Calculated properties

| formula | symmetry | observed | theory | volume per atom [A^3/atom] |
|---|---|---|---|---|
| Ag2SiSeS2 | Cmc2_1, no. 36 | - | HSE06+D3 | 22 |
| RbTlTiO3 | Cmcm, no. 63 | - | r²SCAN+rVV10 | 19 |
| SrAg2SnSe4 | I222, no. 23 | - | r²SCAN+rVV10 | 26 |
| LaHf2Ir2 | I4/mmm, no. 139 | - | DFT-r2SCAN | 22 |
| Zr3C2 | R-3m, no. 166 | - | r²SCAN+rVV10 | 16 |
| scheelite ZrGeO4 | - | volume 10.41 Å³/atom (diffraction) | PBE0 | 10 |
| La3GaSe6 | Cmc2_1, no. 36 | - | DFT-HSE06 | 30 |
| MgCoZn | Imma, no. 74 | - | DFT-r2SCAN | 14 |